First-principles data

## Ni₃N₂ (#167), on the lattice of Cr3N2
DFT (PBEsol) results
mean NN distance: 1.889 Å
average nearest-neighbor distance at the 4-coordinate Ni site: 1.945 Å

## SnHg₄S₄Te (#160)
rVV10 results
remark: doubtful
D(E) averaged from about 0.2 eV below to about 0.2 eV above E_F: 0.254 states/eV per atom

## GeS₂ (#122), +3% uniaxial strain along [001]
DFT (PBEsol) results
mean atomic volume: 23 Å³/atom
measured: unstrained GeS2 (I-42d): volume 22.88 Å³/atom (diffraction)

## Al₂LuLaO₆ (#164), at 15 GPa
DFT (PBEsol) results
calculated E_g^dir: 3.910 eV

## SnSc₄Sb₂Se (#121)
SCAN+rVV10 results
remark: doubtful
hole eff. mass (directional harmonic avg.): 1.133 mₑ

## SnSrSe₂ (#26)
vdW-DF results
remark: doubtful
hole eff. mass (directional harmonic avg.): 0.165 mₑ

## HgPb₃Se₂Te₂ (#38)
hybrid DFT (HSE06) results
calculated E_g^dir: 0.748 eV
median photon energy hν for optical transitions: 3.108 eV

## AgSbH₆ (#123), P4/mmm order with 67% unlike pairs
RPA@r2SCAN results
total energy with respect to the Fm-3m-ordered phase: 36.62 meV per atom